NH4Y(SO4)2·H2O (P21/c): theory against experiment

Volume: calculated: r2SCAN meta-GGA 10.05 Å³/atom | measured: 10.08 Å³/atom (296 K, diffraction)